Ca1 Cu1 in Pm3̄m / r²SCAN+rVV10 / atomic volume 21.7 Å3/atom
C2 Ge2 Pb5 Sn1 in R3m / r2SCAN / mass per unit volume 8.550 g/cm³ / mean nearest-neighbour (NN) spacing 2.558 Å / lattice parameter a 3.614 Å / lattice parameter c 68.20 Å / mean distance between the Pb site and its first-shell neighbors 2.564 Å
In1 Na1 Se2 in R3̄m / PBEsol / atomic volume 23.8 Å3/atom; vs experiment: volume = 23.79 Å³/atom (diffraction)
Ca1 O8 P2 Zr1 in C2/m, in the unit cell of SrZrP₂O₈ / r2SCAN / mean nearest-neighbour (NN) spacing 1.653 Å / average nearest-neighbor distance at the 6-coordinate Ca site 2.546 Å
Sc2 Se1 Te2 in Cc, +4.5% [010]/[001] shear strain / r2SCAN / ΔE vs. the undeformed cell 6.509 meV per atom / stress in shear 1.624 GPa
InGaAl2N3Sb in Pm / PBEsol / formation enthalpy -0.39 eV per atom
In2 Te5 in I4/m, -3% (001) biaxial strain / mBJ / theoretical direct band gap 1.313 eV
TiWS2Te2 in P-6m2, -2% uniaxial strain along [11-20] / HSE06 (remark: doubtful: the cells may be in different spin or electronic states, so their differences needn't come from the stated change) / magnetic moment 0.02 μB/atom
Al1 In2 N3 in P3̄m1, under 6 GPa pressure / r2SCAN / softest optical mode frequency at q = 0 (negative if unstable) 122.1 1/cm / direction-averaged lattice contribution to the thermal conductivity at 300 K 11.81 W m⁻¹ K⁻¹ / lattice thermal conductivity perpendicular to the c axis at 300 K 11.31 W m⁻¹ K⁻¹ / κL along the c axis at 300 K 12.82 W m⁻¹ K⁻¹ / orientation-averaged phonon thermal conductivity at 300 K for isotopically pure material 11.82 W m⁻¹ K⁻¹
Al3 As1 P2 in Imm2, -0.8% (001) biaxial strain / HSE06 / theoretical direct band gap 2.275 eV
Ba2BiTaO6 in C2/m, +3% biaxial strain in the (100) plane / r2SCAN / ΔE vs. the undeformed cell 23.51 meV per atom / average in-plane normal stress (+ tensile, − compressive) 7.531 GPa
Co4 Fe3 Ge1 in P4/mmm, under 2 GPa pressure / PBEsol / theoretical VBM–CBM gap 0.00 eV
Ga2 Hf5 Ru4 Sc1 in I4/mmm / OFR2 / D(E) averaged from about 0.4 eV below to about 0.4 eV above EF 0.487 states/eV per atom / energy relative to the composition-weighted average of Sc₃Ru₂Ga and Hf₃Ru₂Ga in their P4/mmm forms -15.89 meV per atom
CaMg2La in Fm-3m / PET-OMAD-S (machine-learned potential) / formation enthalpy -0.11 eV per atom
MnCu5 in Cmmm / PBEsol / formation enthalpy 0.09 eV per atom
Pd2 V1 Zn1 in P4/mmm / HSE06 / softest optical mode frequency at q = 0 (negative if unstable) 103.4 1/cm